At the HSE06 ΔSCF on r2SCAN+rVV10 geometries level, a surface Si atom (bonded to 3 Si, and to O of the adsorbate; 0.4 Å below the adsorbate-free surface's top heavy atom) beside intact adsorbed SiMe3(OH) on clean (100) surface of silicon with p(2×2) ordering of buckled dimers (adsorbed at a surface density of 0.85 × 10¹⁴ per cm²) (remark: its lab check passed, but had no case like this; at best metastable, as a reacted form is lower) shows a Si 2p3/2 binding energy (referenced to the vacuum level of the adsorbate-free surface, calibrated to one measured line) of 105.32 eV and a XPS chemical shift of Si 2p3/2 from the substrate component of 1.02 eV. According to B3LYP-D4/C-PCM with no outer waters, the [In(HO2)3(H2O)3] species in an aqueous medium (octahedral, singlet, ligand bound by 3 O, protonated at O ×3; ligand, in any protonation state: peroxide) has a highest harmonic vibrational frequency of 3787 cm⁻¹. At the PBE0-D3(BJ)//ωB97X-D3(BJ) level, O atom loss from gaseous HfOCl2 to form HfCl2 (remark: not checked against measurements) shows a bond cleavage energy at 0 K of 7.16 eV. At the transition-state theory on HSE06-D3(BJ)//r2SCAN+rVV10 level, the etch step (*Ge)2(*GeH)GeH + H2O(g) → (*Ge)2(*GeH)Ge(OH) + H2(g) (H2O replacing H) on Ge(100)-2×1 with the dangling bond of every dimer atom saturated by one H (1.28 nm² slab model) (remark: r2SCAN+rVV10 missed its lab check on barriers) shows a log10 of the forward rate per vacant site (s⁻¹) from the gas at a reactant partial pressure of 1 Torr and 25 °C of -24.9, a log10 of the forward rate per vacant site (s⁻¹) from the gas at a reactant partial pressure of 1 Torr and 250 °C of -13.0, a log10 of the forward rate per vacant site (s⁻¹) from the gas at a reactant partial pressure of 1 Torr and 600 °C of -6.5, a log10 of the elementary-step rate constant in s⁻¹ from the adsorbed state at T = 25 °C of -19.5 and a log10 of the elementary-step rate constant in s⁻¹ from the adsorbed state at T = 250 °C of -6.3. According to PBEsol, a freestanding 0.4 nm (0001) film of Co (P63/mmc) (2 monolayers) has a geometry-optimised interlayer separation (layers 1 and 2 from the top) of 1.887 angstrom. At the r2SCAN with half a core hole level, an O atom (neighbours In at 2.13 Å (which has 5 O), In at 2.14 Å (5 O), In at 2.16 Å (5 O), In at 2.22 Å (6 O)) in amorphous In-Ga-Zn oxide (In:Ga:Zn = 10:1:1) (defect-free, quenched sample 3, rearranged to a lower form, 1 eV broadening, energy scale calibrated to ZnO's measured peak) (remark: not checked against measurements; a learned potential made the glass) shows an O K-edge absorption intensity at the top of peak 1 of 4 (as a cross section) of 1.02 Mb, a σ_abs at O K-edge peak 2 of 4 of 0.78 Mb, a photoabsorption cross-section σ at the 3rd of 4 O K-edge peaks of 0.78 Mb and an O K-edge absorption cross section at the 4th of 4 peaks of 0.50 Mb. According to r2SCAN, an In atom (neighbours O at 2.02, 2.07, 2.08 and 2.18 Å; nearest metal Ga at 2.98 Å; 1.85 Å from the defect) at an O vacancy holding one H (charge 0; as H on metal; the missing O was bonded to 2 In, 1 Ga and 1 Zn; nearest metals In at 1.9 Å, In at 2.1 Å, Zn at 2.2 Å, Ga at 3.3 Å and Ga at 3.4 Å) in amorphous InGaZnO4 (remark: not checked against measurements; a learned potential made the glass; it may ionize in a larger cell; this method's Ga and In couplings were 30 to 70% too small in two measured radicals; the isotropic part lacks core polarization; this form is never the stable one in HSE06) has an isotropic hyperfine parameter a for In-115 of 391 MHz, a principal hyperfine parameter A_ii of ¹¹⁵In (smallest in magnitude) of 364 MHz, a ¹¹⁵In HFCC (intermediate-magnitude principal component) of 370 MHz and a largest-magnitude principal value of the ¹¹⁵In hyperfine tensor of 439 MHz. At the r2SCAN-D4//ωB97X-D3(BJ) level, gas-phase dissociative attachment (e + MgH(NH2) → NH2⁻ + MgH) (remark: not checked against measurements) shows a thermochemical threshold at 0 K of 2.84 eV. According to PBEsol + Boltzmann transport with a constant mean free path, CdI2-type RhTe2 (structure optimized with r2SCAN) (remark: not checked against measurements; without dispersion, so weakly bound layers or chains may lie too far apart) has a transverse orbital magnetoresistance Δρ/ρ at Bλ = 100 T nm (averaged over three axes) of 0.79 %, a transverse orbital magnetoresistance Δρ/ρ at Bλ = 1000 T nm (averaged over three axes) of 25 %, an orbital magnetoresistance with field parallel to current (average of three axes, B times mean free path = 100 T nm) of 0.59 % and an orbital magnetoresistance with field parallel to current (average of three axes, B times mean free path = 1000 T nm) of 24 %. According to r2SCAN ΔSCF on r2SCAN+rVV10 geometries, a C atom (bonded to O and S, and to Co of the surface) of intact adsorbed COS on (111)-oriented CoSi2 with a bare surface ending in the atomic planes Si, Co, Si (adsorbed at a surface density of 0.91 × 10¹⁴ per cm²) (remark: its lab check passed, but had no case like this; at best metastable, as a reacted form is lower) has a C 1s core-level binding energy (CLBE, Fermi-level reference, aligned to one measured peak) of 285.54 eV. According to scalar-relativistic CCSD(T), an isolated neutral Sb–Cs atom pair (pair energy minus the sum of the isolated-atom energies, lowest state found) (remark: not checked against measurements) has an interatomic potential at 1.6 Å of 37.15 eV, an interatomic potential at 1.8 Å of 18.27 eV, an interatomic potential at 2 Å of 8.830 eV, an interatomic potential at 2.2 Å of 4.180 eV, an interatomic potential at 2.4 Å of 1.922 eV and an interatomic potential at 2.6 Å of 0.845 eV. At the rev-vdW-DF2 level, cyclo[C(C(C)(CH3))CCC(CH2)CHCH] adsorbed on Ru(0001) shows a nearest-neighbour C_ads–Ru_surf distance of 1.99 angstrom and a max. C-C bond length (adsorbate) of 1.50 angstrom. According to transition-state theory on ωB97M-V//r2SCAN+rVV10, the reaction Ru(tmm)(CO)3 → Ru(tmm)(CO)2* + CO (Ru(tmm)(CO)3 = tricarbonyl(trimethylenemethane)ruthenium) at a full inhibitor layer of acetylacetone (enol) (bound by Hacac + OH* → C5H7O2* + H2O; 2.0 per nm²) on amorphous TiO2 with 4.1 OH per nm² (1.46 nm² cell, gas at 10 Pa) (remark: not checked against measurements; an unconfirmed saddle; one patch of a glass that a learned potential made; with estimated vibrations) has a base-10 logarithm of the per-site net rate in s⁻¹ at 150 °C, assuming no competing reactions of -14.4, a base-10 logarithm of the per-site net rate in s⁻¹ at 250 °C, assuming no competing reactions of -11.9 and a base-10 logarithm of the per-site net rate in s⁻¹ at 350 °C, assuming no competing reactions of -10.1. At the r2SCAN+rVV10//rev-vdW-DF2 level, formation of cyclo[CCHCHCCHCH]* and H* from cyclo[CCHCHCHCHCH]* on the W(110) facet (remark: not checked against measurements) shows an energy of reaction with all species adsorbed separately of -0.27 eV. According to r2SCAN, O-vacancy defect in a-In-Ga-Zn-O of metal composition In:Ga:Zn = 3:1:2 (atomic) (realization no. 6 of the 168-atom cell) (remark: a learned potential made the glass; not checked against measurements; the RPA puts such levels lower in energy; corrected for the glass's own relaxation) has a depth of the thermodynamic transition level ε(+2/0) below the CBM, using the most stable site for each charge of -0.49 eV. At the rev-vdW-DF2 level, MoF6 on Si-terminated tetragonal MoSi2(112) shows a zero-point energy change on adsorption (ΔZPE) of -0.03 eV, a net QTAIM charge on the adsorbate of -1.61 e, an adsorption-induced work function change at a coverage of one adsorbate per 1.24 nm² of 0.95 eV and a highest-frequency harmonic mode of the adsorbate of 687 cm⁻¹. According to rev-vdW-DF2, the TiSi(210) surface reaction CNH2* → CNH* + H* (Si-terminated slab, cell edges b < c < a) (remark: this method missed its lab check) has an activation energy (E_a) relative to the adsorbed reactant state of 1.11 eV. According to PBE0-D3(BJ)//ωB97X-D3(BJ), the reactant complex of the gas-phase reaction HfCpCl3 + SiCl(OSiH3)3 → HfCl4 + Si(OSiH3)3(cyclo[CHCHCHCHCH]) (singlet; second reactant: a molecular model of a chloride; surface modeled: silica) (remark: not checked against measurements) has a ΔH(298 K) relative to separated reactants of -27.5 kJ mol⁻¹. At the ωB97M-V/SMD//B3LYP-D4 level, the second transition state in the aqueous cleavage of the Si-C bond of Si(OH)2F-CH3 (a cluster model of a low-k organosilicate) by HF (3 further explicit waters, etchant at 1 mol/L, associative path; at this point: Si-C breaks and 2 H transfers) shows a Wiberg bond index of the Si–C bond to the leaving group of 0.44, an IAO charge on the central Si atom of 1.92 e and an IAO partial charge of the leaving carbon atom of -0.89 e. According to RPBE, the Si-site vacancy at the Si/Ta-terminated surface of the CuAl2-type Ta2Si(110) slab (without reconstruction, thermodynamically most stable termination) (remark: the same calculation in r2SCAN missed its lab check on pure metals' adatoms; its lowest form is Ta vacancy plus Ta on Si's site; this ideal face wouldn't be stable in equilibrium) has a migration energy along [001] of 0.78 eV, an Arrhenius activation energy for diffusion (formation + migration) in direction [001], stoichiometric material at 300 °C of 2.11 eV, a transition-state energy above the lowest-lying metastable state on the migration path along [001] of 0.67 eV, an E_m (⊥ [001]) of 1.87 eV, a total activation energy of diffusion (E_form + E_mig), direction perpendicular to [001], stoichiometric crystal at 300 °C of 3.20 eV and a diffusion barrier across [001] measured from the lowest-energy metastable state on the pathway of 1.76 eV. According to r2SCAN+rVV10, a free-standing (100) slab of polar orthorhombic (Pca21) Hf0.5Zr0.5O2 with 6 cation layers (polar axis c, Hf and Zr in alternate planes, 1×2 cell, bare, doped with 2 La for Hf and 1 O vacancy per 51 Å² cell, dopants in the second cation layer at the face with the lower vacuum level before doping) (remark: not checked against measurements; the k-mesh can miss a band edge) has an ionisation energy (face with the higher vacuum level before doping) of 7.59 eV, an ionisation energy (face with the lower vacuum level before doping) of 6.51 eV, an electron affinity (face with the higher vacuum level before doping) of 4.19 eV, an electron affinity (face with the lower vacuum level before doping) of 3.11 eV and a theoretical E_g (counting any surface states) of 3.40 eV. At the ωB97X-D3(BJ) level, gaseous CI4⁺ (doublet, rearranged, cation of: tetraiodomethane) shows a ZPVE of 0.169 eV, a lowest vibrational frequency in the harmonic approximation of 79 cm⁻¹ and a highest harmonic vibrational frequency of 715 cm⁻¹. According to ωB97X-D3(BJ), gaseous NbCl5(OH2) (name: aquapentachloroniobium) has a maximum Cl-Nb-O angle of 178 degrees. At the r2SCAN with HSE06 band edges level, Gd on Al's site in wurtzite AlN (P63mc) shows a max. stable charge state q of 1 e and a lowest stable net charge of 0.00 e. According to a mean-field microkinetic model on r2SCAN+rVV10//rev-vdW-DF2 (worse than guessing on published processes), thermal ALD of Ir on Ir(111) from Ir(EtCp)(CO)2, then H2O2 (doses: 10 Pa for 2 s then 100 Pa for 10 s, with 5 s purges) (remark: this model missed its lab check; the precursor already loosens a ligand as it lands; the model has no sink for the precursor's carbon, so any that stays limits growth; no sign that the precursor is stable; near this end, may be a numerical spike) has an ALD process window, max. temperature (50–400 °C scanned) of 400 °C. At the HSE06-D3(BJ)//r2SCAN+rVV10 level, the reaction GaBr2* + F* + HBr(g) → GaBr3* + HF(g) at a top Ga atom (originally bonded to 3 F and 2 O) on (010) surface of fluorinated β-Ga2O3, 11.6 F atoms/nm² (A = 1.37 nm² per surface cell) (remark: not checked against measurements; a state may be metastable; the surface is metastable, as it has a lower form) shows an energy change on ligand uptake of 0.01 eV. At the r2SCAN-D4/SMD//B3LYP-D4 level, the aqueous-phase hydrolysis of the Ga-As linkage by H3O⁺ in the Ga(OH)2(H2O)-AsH2 cluster representing GaAs (1 further explicit water, etchant at 1 mol/L, hydrolysis) (remark: this method missed its lab check; the change with temperature is unreliable; the metal has fewer neighbors than in many solids, so may react far more easily than its film; the metal may hold too few waters; with so few waters the separated reactants lie too high, so the etchant seems too reactive; ωB97M-V's barriers on metals are below measured ones) shows a decadic logarithm of the Eyring–Polanyi rate per bond in s⁻¹ at 80 °C with etchant at 1 mol dm⁻³ of 3.9 and a decadic logarithm of the Eyring–Polanyi rate per bond in s⁻¹ at 160 °C with etchant at 1 mol dm⁻³ of 5.7. According to r2SCAN, P at an interstitial site (P_i) in ordered In0.125Al0.875N (Cm) (chemically ordered alloy) (remark: the guest may have taken a host atom's site) has a Bader charge on P for defect charge state q = +5 of 3.42 e. According to r2SCAN+rVV10, a free-standing (011) film of 12 cation layers cut from non-polar orthorhombic (Pbcn) ZrO2 (indexed on a 5.0 × 5.6 × 5.2 Å cell, bare) (remark: not checked against measurements; the Pbcn crystal isn't quite a minimum; the film left that phase as it relaxed, and what it became depends on the search; the k-mesh can miss a band edge) has an IP (average of both sides) of 6.08 eV, an electron affinity referenced to the mean vacuum level of the two surfaces of 1.81 eV and a theoretical E_g (counting any surface states) of 4.26 eV. At the r2SCAN level, ZnO (P63mc) (B4 structure, tensile axis ∥ [2-1-10], uniaxial stress state) shows a tensile stress (true) at 1% extension of 1.21 GPa, a tensile stress (true) at 2.5% extension of 2.93 GPa, a tensile stress (true) at 5% extension of 5.71 GPa, a tensile stress (true) at 7.5% extension of 8.42 GPa, a tensile stress (true) at 10% extension of 10.9 GPa and a tensile stress (true) at 12.5% extension of 13.2 GPa. At the r2SCAN level, orthorhombic Cu3Ge (a < c < b) shows a lattice constant a of 4.169 angstrom, a b-axis lattice constant of 5.235 angstrom and a c-axis lattice parameter of 4.530 angstrom. In experiments on it, a = 4.2 Å (on the paper's own axes). At the PBEsol on r2SCAN+rVV10 geometries level, an unsupported 8-cation-layer HfO2 (110) slab cleaved from the cubic Fm-3m phase (3 H2O(ads) per side per cell, cell area 36 Å²) (remark: not checked against measurements; the film left that phase as it relaxed, and what it became depends on the search; some molecules are loosely bound and turn easily; sensitive to the arrangement of H) shows a magnitude of the vacuum-level offset between the two faces of 1.37 eV.